First-principles data

Task: estimate the r2SCAN+rVV10 result for rhombohedral AuCl2K (R-3m).
Answer: zz component of the Au electric-field-gradient tensor in its principal axis system -37.9 ×10²¹ V/m² and EFG asymmetry parameter η at the Au site 0.00

Q: What does r2SCAN with HSE06 band edges give for Mn_Ca in larnite (dicalcium silicate) (on the 4e position, fractional coordinates 0.02, 0.0, 0.3) (remark: further charges may be stable)?
A: The classical CC-diagram barrier to nonradiative electron trapping by a defect of charge +1 is 0.56 eV.

Q: What does DFT (r2SCAN) give for hexagonal Fe3PtTa2 (P63/mmc)?
A: The zz component of the Pt electric-field-gradient tensor in its principal axis system is -1.76 ×10²¹ V/m² and the EFG asymmetry parameter η at the Pt site is 0.73.

Task: estimate the DFT (r2SCAN) result for cubic Al2Ca3O12Si3 (Ia-3d) (at T = 600 K).
Answer: lattice component of thermal conductivity (κl) 5.6 W/(m K), isotope-pure lattice thermal conductivity (LTC) 5.6 W/(m K), phonon thermal conductivity κph in grains of size 100 nm 4.4 W/(m K), lattice thermal diffusivity 1.6 mm²/s, isochoric heat capacity Cv 3.52 MJ/(m³ K) and anharmonic phonon line width in % of frequency (heat-capacity-weighted average) 2.2

Task: estimate the r2SCAN+U result for WP3O9 (Cc).
Answer: W root mean square displacement (1D RMSD) at 298 K 0.075 Å, P root mean square displacement (1D RMSD) at 298 K 0.083 Å and O root mean square displacement (1D RMSD) at 298 K 0.121 Å

Task: estimate the DFT (r2SCAN) result for monoclinic Ca(SCN)2 (calcium thiocyanate) (C2/c) (at T = 300 K).
Answer: phonon frequency below which 50% of the heat is carried for a grain size of 100 nm 67 cm⁻¹

Q: What does DFT (r2SCAN) give for orthorhombic Al8Ir2Mn (Immm)?
A: The zz component of the Ir electric-field-gradient tensor in its principal axis system is -13.2 ×10²¹ V/m² and the EFG asymmetry parameter η at the Ir site is 0.64.

Task: estimate the rev-vdW-DF2 result for α-GeTe (R3m).
Answer: rigidity modulus μ of the isotropic aggregate 26.0 GPa, isotropic Young's modulus 62.9 GPa, Poisson's ratio of a randomly oriented polycrystal 0.208, elastic stiffness constant C11 91.4 GPa, elastic stiffness constant C12 17.3 GPa and elastic stiffness constant C13 21.2 GPa
Measurements on it find a shear modulus of 23.4 GPa (ultrasonic pulse-echo time of flight), a Young's modulus of 50.9 GPa (resonant ultrasound spectroscopy at room temperature) and a Poisson's ratio of 0.25 (rhombohedral, ceramic, 300 K, derived from ultrasonic sound velocities).